Computed values

Compound  Space group  System  Functional  Remark  V/N [Å3/atom]  experiment
PbTlGeO3F  P-6m2, No. 187  under 5 GPa  DFT (LDA)  -  17.2  -
tetragonal ZrO2  -  -  hybrid DFT (HSE06)  -  11.2  volume = 11.13 Å³/atom (diffraction)
MgRbCsH4  Cmcm, No. 63  -  PET-OMat-S (machine-learned potential)  -  19.1  -
SnBeGe2As4  I-42m, No. 121  -  DFT (r2SCAN)  -  23.3  -
CdPb3Se4  P4/mmm, No. 123  -  DFT-PBEsol  -  27.0  -
ordered Sn0.5Ge0.5  P63mc, No. 186  -  DFT (r2SCAN)  -  28.7  -
NiLaO3  Imma, No. 74  -  DFT-PBEsol  -  10.9  NiLaO3 (R-3c): volume = 11.25 Å³/atom (diffraction)
AlLaTeSe  Pm, No. 6  uniaxial strain ε = -0.75% along [010]  DFT-PBEsol  -  26.1  -
NbCuO3  C2/m, No. 12  uniaxial strain ε = +1% along [001]  DFT-PBEsol  -  13.8  unstrained NbCuO3 (C2/m): volume = 13.54 Å³/atom (diffraction)
NOBrF4  I4cm, No. 108  under 1 GPa  r2SCAN+D3(BJ)  -  13.8  -
Cu2BaO3  Cmmm, No. 65  -  DFT-PBEsol  -  14.6  -
UPtCu4  F-43m  -  DFT-PBEsol  -  13.9  -
PtBa2O2F2  I4/mmm, No. 139  -  MACE-MPA-0 (machine-learned potential)  -  18.0  -
B3AlN2As2  Pm  -  DFT (r2SCAN)  -  11.0  -
RuZr2Si3  P63/mmc, No. 194  -  SevenNet-0 (machine-learned potential)  -  15.4  -
ordered Mg0.5Cd0.25Hg0.25Te  I-4, No. 82  -  DFT (r2SCAN)  -  34.5  -
AlTaTi  P63/mmc, No. 194  -  PET-OMAD-S (machine-learned potential)  -  16.3  -
SnAg2S2Te  Cmc21, No. 36  -  MACE-MPA-0 (machine-learned potential)  -  27.9  -
C15 CaPt2  Fd-3m  -  DFT (LDA)  -  17.8  -
CuAuLu2  Pmc21, No. 26  -  DFT-PBEsol  -  20.7  -
Y2SiCrO8  I-4, No. 82  -  hybrid DFT (HSE06)  -  11.3  -
ZnSb2Te  R3m  -  r2SCAN+D3(BJ)  -  30.8  -
PtSn2S6  C2/m, No. 12  -  rev-vdW-DF2  -  21.5  -
Ag2O  Fd-3m, No. 227  -  hybrid DFT (HSE06)  -  36.0  Ag2O (Pn-3m): volume = 17.50 Å³/atom (diffraction)
Mo2Hf3C2N3  R3m, No. 160  under 5 GPa  SevenNet-l3i5 (machine-learned potential)  -  11.2  -
FePbGe  Pbcm  -  MACE-MPA-0 (machine-learned potential)  -  18.8  -
Ni7Ag  R-3m, No. 166  -  DFT (r2SCAN)  -  11.5  -
AlNb2TiC2  P63/mmc, No. 194  -  PET-OMAD-S (machine-learned potential)  -  12.9  -
MnAsSiO  Pmma  -  DFT (r2SCAN)  not the ground state; doubtful: it relaxed to a cell whose proportions differ from the given one's by over 8%  14.9  -
ScGe2  Cmcm, No. 63  -  DFT-PBEsol  -  17.8  -
Li3Mn2Au4  C2/m, No. 12  -  PET-OMat-S (machine-learned potential)  -  16.1  -
Ni5Si  P-62m  +0.75% uniaxial strain along [11-20]  PET-MAD-S 1.6 (machine-learned potential)  -  10.4  -